Simulation summary

Task: estimate the MACE-MPA-0 (machine-learned potential) result for Hf2NbTi3C6 (C2/m).
Answer: enthalpy of formation -0.86 eV per atom

Q: What does DFT (LDA) give for InGa3Se2S2 (P3m1)?
A: The enthalpy of formation is -0.65 eV per atom.

Q: What does optB88-vdW give for lanthanum yttrium oxide (LaYO3) (P3m1)?
A: The enthalpy of formation is -3.84 eV per atom.

Q: What does PBE+D3(BJ) give for SbB3N4 (Pmm2)?
A: The enthalpy of formation is -0.01 eV per atom.

Q: What does revPBE give for BiAs (P63mc)?
A: The enthalpy of formation is 0.04 eV per atom.

Q: What does DFT-PBE give for NbWMo2Si8 (I-4m2)?
A: The enthalpy of formation is -0.44 eV per atom.

Q: What does DFT-r2SCAN give for GeBi2Te4 (I-4m2) (remark: doubtful: it includes the strain energy of another functional's geometry)?
A: The enthalpy of formation is -0.06 eV per atom.
As measured, GeBi2Te4 (alloy, R-3m) has a formation enthalpy of -114 kJ/mol (quantitative DTA).

Q: What does PBE+U give for Sr3MnVO7 (Amm2)?
A: The enthalpy of formation is -2.82 eV per atom.

Task: estimate the PBE+D3(BJ) result for Zr2SSe3 (P3m1).
Answer: enthalpy of formation -1.43 eV per atom

Q: What does DFT-r2SCAN give for palladium(II) selenide (PdSe) (P4_2/m) (remark: doubtful: it includes the strain energy of another functional's geometry)?
A: The enthalpy of formation is -0.39 eV per atom.

Q: What does rSCAN give for Ga2AlAs3 (P3m1) (remark: doubtful: it includes the strain energy of another functional's geometry)?
A: The enthalpy of formation is -0.51 eV per atom.

Q: What does rev-vdW-DF2 give for Ti3Nb (I4/mmm)?
A: The enthalpy of formation is 0.08 eV per atom.

Task: estimate the TPSS result for In3PAsBi (Imm2) (remark: doubtful: it includes the strain energy of another functional's geometry).
Answer: enthalpy of formation -0.05 eV per atom

Task: estimate the DFT-r2SCAN result for rutile ruthenium dioxide (remark: doubtful: it includes the strain energy of another functional's geometry).
Answer: enthalpy of formation -1.20 eV per atom
In the lab, RuO2 (P42/mnm) shows a formation enthalpy of -305.1 kJ/mol (298 K, Kubaschewski thermochemical tables).

Q: What does PET-MAD-S 1.6 (machine-learned potential) give for ScInN2 (P3m1)?
A: The enthalpy of formation is -1.02 eV per atom.

Q: What does AM05 give for MnFe2Ge (Fm-3m) (remark: not the ground state; doubtful: it includes the strain energy of another functional's geometry)?
A: The enthalpy of formation is -0.13 eV per atom.

Q: What does optB88-vdW give for CuAu-type NbIr?
A: The enthalpy of formation is -0.52 eV per atom.

Q: What does DFT-PBEsol give for TaSnS4 (Cmmm)?
A: The enthalpy of formation is -0.59 eV per atom.

Q: What does DFT-PBEsol give for zinc-blende InP (F-43m)?
A: The enthalpy of formation is -0.21 eV per atom.
In experiments on it, the formation enthalpy is -88.7 kJ/mol (298 K).

Task: estimate the DFT-r2SCAN result for ZnHgTe2 (P4/mmm).
Answer: enthalpy of formation -0.11 eV per atom

Q: What does PBE+D3(BJ) give for copper(I) chloride (CuCl) (I4_1/amd)?
A: The enthalpy of formation is -0.39 eV per atom.
When CuCl (zincblende, F-43m) is measured, the formation enthalpy is -0.698 eV/atom (298 K).

Task: estimate the AM05 result for AuCu7In4 (P-3m1).
Answer: enthalpy of formation 0.03 eV per atom

Task: estimate the PBE+D3(BJ) result for ZrSSe (R3m).
Answer: enthalpy of formation -1.36 eV per atom

Task: estimate the DFT-r2SCAN result for BaSrSnZrO6 (Pmmm).
Answer: enthalpy of formation -3.03 eV per atom